| Formula | Space group | System | expt. | Method | Remark | Result |
|---|---|---|---|---|---|---|
| hexagonal Cr2N | - | -2.4% axial strain in the [0001] direction | unstrained Cr2N (P-31m): band gap 0 eV (metallic, no gap) | rMS-RPBEl | - | computed band gap 0.00 eV |
| Ca4As2BrI | R-3m | - | - | PET-MAD-S 1.6 (machine-learned potential) | - | bulk modulus 33 GPa |
| Zr6FeGaSn | P-6 | -2% biaxial strain in the (0001) plane | - | r2SCAN | - | density of states within about 0.2 eV of the Fermi level 1.135 states/eV per atom; energy relative to the unstrained cell 9.061 meV/atom; mean in-plane stress, positive in tension -3.124 GPa |
| delafossite AgScO2 | R-3m | - | - | B3LYP | - | bulk modulus 126 GPa |
| Rb2MnF5 | P4/mmm | on the lattice of Cs2MnF5 | Rb2MnF5 (P4/mmm): ordered moment 3.3 μB (for Mn, give or take 0.1, by neutron diffraction, on a powder) | LDA+U | - | largest spin moment on one atom 3.738 μB |
| Na2Zn7Al | P-4m2 | - | - | SevenNet-0 (machine-learned potential) | - | elastic constant C44 18.15 GPa; Poisson's ratio (Hill average) 0.418 |
| GdCuSi | P63/mmc | biaxially strained by -1.5% in the (10-10) plane | - | PBEsol | - | lattice constant c 7.430 Å; density 7.634 g/cm³; mean distance to the nearest neighbour 2.571 Å; shortest distance from Cu to its first shell of neighbours 2.359 Å; longest distance from Cu to its first shell of neighbours 2.388 Å; strain normal to the (10-10) plane 0.923 % |
| Y2AlBN4 | P-6m2 | - | - | r2SCAN | - | volume 14.5 Å³/atom |
| Ag5BiO5 | C2/m | - | - | r2SCAN | - | volume 14.6 Å³/atom |
| MnSe | P63mc | - | - | PBEsol | not the ground state | magnetic moment 2.48 μB/atom |
| 18R-SnSe2 | - | P = 2 GPa | SnSe2 (P-3m1) at ambient pressure: volume 25.64 Å³/atom (diffraction) | r2SCAN+D3(BJ) | - | volume 24.8 Å³/atom |
| Mo4Pt5Pd | P4/mmm | - | - | PET-MAD-S 1.6 (machine-learned potential) | without LO-TO splitting | highest zone-center phonon 243 cm-1 |
| K2S5 | C2/m | - | - | LDA | - | bulk modulus 30 GPa |
| CrNb3C2N2 | P3m1 | - | - | PBEsol | - | computed band gap 0.00 eV |
| Al2TeSe | P63mc | - | - | SOGGA11-X | - | computed smallest direct gap 3.932 eV |
| Rb2ZnCl2Br2 | I4/mmm | - | - | PBEsol | - | volume 29.4 Å³/atom |
| MgMnZn2N | P4/mmm | - | - | LDA+SOC | not the ground state | computed band gap 0.00 eV |
| Ni2VTaO6 | R3 | - | - | r2SCAN | - | magnetic moment 0.20 μB/atom |
| Y2V2O7 | Fd-3m | - | - | optPBE-vdW | - | density of states within about 0.4 eV of the Fermi level 0.480 states/eV per atom; spin polarisation near the Fermi level 98.29 %; largest spin moment on one atom 1.011 μB |
| Mg3La2O6 | R3m | - | - | SevenNet-l3i5 (machine-learned potential) | - | volume 15.7 Å³/atom |
| CdZn4Se3Te2 | Cm | biaxially strained by -0.8% in the (001) plane | - | HSE06 | - | computed smallest direct gap 1.643 eV; energy relative to the unstrained cell 0.850 meV/atom; mean in-plane stress, positive in tension -0.646 GPa |
| zinc blende SnTe | - | - | SnTe (Fm-3m): volume 31.11 Å³/atom (diffraction) | r2SCAN | - | volume 46.0 Å³/atom |
| Mg2Pb5S5Se2 | Cm | - | - | HLE16 | - | computed band gap 1.64 eV |
| LaCdGa | P63/mmc | - | - | HISS | - | volume 25.7 Å³/atom |